DFT results

1. Cu8In2SnPbSb4 (space group Cmmm, #65): PBEsol (remark: doubtful: it relaxed to a cell whose proportions differ from the given one's by over 8%) electronic density of states near the Fermi level (within about 0.4 eV) 0.401 states/eV per atom
2. Mg2Sn5S5Se2 (space group R3m): HISS electronic density of states near the Fermi level (within about 0.4 eV) 0.035 states/eV per atom
3. TaSn2PtS8 (space group P2/m, #10), -0.5% (001) biaxial strain: rev-vdW-DF2 (remark: doubtful: the average over energy may be far from the value at the Fermi level itself, and can even change the other way) electronic density of states near the Fermi level (within about 0.4 eV) 0.248 states/eV per atom
4. Magnéli phase V8O15, uniaxial [010] strain of +2.25%, laterally clamped: r²SCAN electronic density of states near the Fermi level (within about 0.4 eV) 0.398 states/eV per atom, spin polarisation in the vicinity of the Fermi level 99.85 %, largest local magnetic moment (spin contribution) 1.226 Bohr magnetons, strain energy per atom 5.717 meV/atom, uniaxial tensile stress (negative in compression) 8.001 GPa
5. ZrMoSi (space group Pnma, #62), +2% (100) biaxial strain: PBEsol electronic density of states near the Fermi level (within about 0.4 eV) 0.491 states/eV per atom, strain energy per atom 12.52 meV/atom, average in-plane stress (tensile positive) 6.016 GPa
6. Zr5Bi4 (space group P6_3/mcm, #193): rSCAN electronic density of states near the Fermi level (within about 0.4 eV) 0.636 states/eV per atom
7. Mg2Ga (space group P-62c, #190), P = 8 GPa: HSE06 electronic density of states near the Fermi level (within about 0.4 eV) 0.221 states/eV per atom
8. Hf3TiP4 (space group P3m1, #156): r²SCAN electronic density of states near the Fermi level (within about 0.4 eV) 0.309 states/eV per atom
9. CoNiZnO4 (space group Imma, #74), constrained to the CoPdZnO4 lattice: PBEsol electronic density of states near the Fermi level (within about 0.4 eV) 0.476 states/eV per atom, spin polarisation in the vicinity of the Fermi level 44.97 %, largest local magnetic moment (spin contribution) 0.832 Bohr magnetons
10. ZrMn2Zn3 (space group P4/mmm, #123), -3% (001) biaxial strain: PBEsol electronic density of states near the Fermi level (within about 0.4 eV) 0.677 states/eV per atom, largest local magnetic moment (spin contribution) 3.203 Bohr magnetons, strain energy per atom 5.426 meV/atom, average in-plane stress (tensile positive) -1.996 GPa
11. Ti3TaNb2GeSi2 (space group Cm, #8): v2-sregTM electronic density of states near the Fermi level (within about 0.4 eV) 0.764 states/eV per atom
12. La3Pd4Si4 (space group Immm, #71): TM electronic density of states near the Fermi level (within about 0.4 eV) 0.682 states/eV per atom
13. Cu3AgPb2Te6 (space group P1, #1), uniaxial [001] strain of +3%, laterally clamped: r²SCAN electronic density of states near the Fermi level (within about 0.4 eV) 0.542 states/eV per atom, strain energy per atom 5.648 meV/atom, uniaxial tensile stress (negative in compression) 1.826 GPa
14. TiWNi2Si2 (space group P21/m): LDA electronic density of states near the Fermi level (within about 0.4 eV) 0.629 states/eV per atom
15. CrNi2Al3 (space group P4/mmm), -1% biaxial strain in the (001) plane: PBEsol (remark: not the ground state) electronic density of states near the Fermi level (within about 0.4 eV) 0.646 states/eV per atom, largest local magnetic moment (spin contribution) 1.709 Bohr magnetons, strain energy per atom 0.619 meV/atom, average in-plane stress (tensile positive) -0.955 GPa
16. NbMoAs4 (space group P2/m), +1.5% shear strain between [010] and [001]: HSE12s electronic density of states near the Fermi level (within about 0.4 eV) 0.248 states/eV per atom, strain energy per atom 1.522 meV/atom, τ 1.912 GPa
17. HfGa2-type TiAl2: TASK electronic density of states near the Fermi level (within about 0.4 eV) 0.380 states/eV per atom
18. hexagonal TaB2: PBEsol electronic density of states near the Fermi level (within about 0.4 eV) 0.329 states/eV per atom, Hill-averaged shear modulus GH 210.7 GPa, aggregate Young's modulus Y (VRH) 518.0 GPa, elastic stiffness constant C11 626.6 GPa, elastic stiffness constant C12 147.6 GPa, elastic stiffness constant C13 212.5 GPa [measured: shear modulus 228 GPa (powder), Young's modulus 550 GPa]
19. La4Ni6Au2SiGe7 (space group I-42m, #121): r²SCAN+rVV10 electronic density of states near the Fermi level (within about 0.4 eV) 0.526 states/eV per atom
20. cubic LaMn7O12, P = 6 GPa: PBEsol electronic density of states near the Fermi level (within about 0.4 eV) 0.528 states/eV per atom, spin polarisation in the vicinity of the Fermi level -30.77 %, largest local magnetic moment (spin contribution) 3.690 Bohr magnetons [measured: LaMn7O12 (monoclinic quadruple perovskite I2/m, C2/m) at ambient pressure: ordered moment 3.86 μB (for Mn, 1.5 K, neutron powder diffraction)]
21. NbCu2CoAl2 (space group Pmma, #51), constrained to the NbRu2CoAl2 lattice: PBEsol electronic density of states near the Fermi level (within about 0.4 eV) 0.621 states/eV per atom, spin polarisation in the vicinity of the Fermi level -2.11 %, largest local magnetic moment (spin contribution) 0.358 Bohr magnetons
22. V6WPd (space group Pmmm, #47): r²SCAN+rVV10 electronic density of states near the Fermi level (within about 0.4 eV) 0.821 states/eV per atom, energy relative to the I4/mmm ordering -29.46 meV/atom
23. ScCu2Zn (space group P4/mmm, #123), P4/mmm atomic arrangement with 67% mixed pairs: r²SCAN electronic density of states near the Fermi level (within about 0.4 eV) 0.638 states/eV per atom, energy relative to the Fm-3m ordering 160.8 meV/atom
24. Cr6FePt5 (space group Immm, #71): SCAN+rVV10 (remark: doubtful) electronic density of states near the Fermi level (within about 0.4 eV) 0.589 states/eV per atom, spin polarisation in the vicinity of the Fermi level 24.16 %, largest local magnetic moment (spin contribution) 2.799 Bohr magnetons